CeB2C [Pmma]
functional: DFT-r2SCAN
cell volume per atom: 12 A^3/atom
experimental value: CeB2C (R-3m): volume = 11.85 Å³/atom (diffraction)

NaMnCl4 [P2_1/c, No. 14]
functional: r2SCAN+U+rVV10
computed VBM–CBM gap: 1.2 eV

KCu3S3 [Fmmm, No. 69]
functional: r2SCAN+rVV10
density ρ: 3.89 g/cm^3
decomposition energy (negative if stable): 43 meV per atom
E_coh: 3.76 eV/atom
Fermi-level density of states: 0.67 per eV per atom

CsTl(BF4)2 [I-4m2, No. 119]
functional: DFT-PBE
density ρ: 4.02 g/cm^3
decomposition energy (negative if stable): 10 meV per atom
E_coh: 4.88 eV/atom

LuYAl2O6 [P2_1/m, No. 11]
functional: DFT-r2SCAN
cell volume per atom: 10 A^3/atom

Cu2Hg2S3 [C2]
functional: DFT-HSE06
computed minimum direct energy gap: 1.60 eV

KNiFeF6 [Pmmm, No. 47]
functional: r2SCAN+U fit to orders
magnon bandwidth from energy mapping: 87 meV
Curie-Weiss temperature from energy mapping: -386 K
spin-wave velocity (total-energy mapping): 18.7 km s⁻¹
Néel temperature in the mean-field approximation from a fit to the energies of magnetic configurations: 402 K

YCrFeGe2 [I-4m2], double counting: fixed, kelvin: 600
functional: PBEsol+DMFT at 600 K with a fixed double counting
spectral weight on magnetic ions normalised to the total at the poorer edge of the DMFT energy gap, assigned 0 if there is no gap or a broad band sets it: 0.0 %

Nb2AsTe2 [R-3m]
functional: r2SCAN+rVV10
net spin moment: 0.0 μ_B/atom

RbKGeF6 [P6_3mc, No. 186]
functional: HSEsol
enthalpy of formation: -2.9 eV/atom

Cr3As [Pm-3n]
functional: DFT-PBE
net spin moment: 0.0 μ_B/atom

VOF [P2_1/c, No. 14]
functional: r2SCAN+U
net spin moment: 0.7 μ_B/atom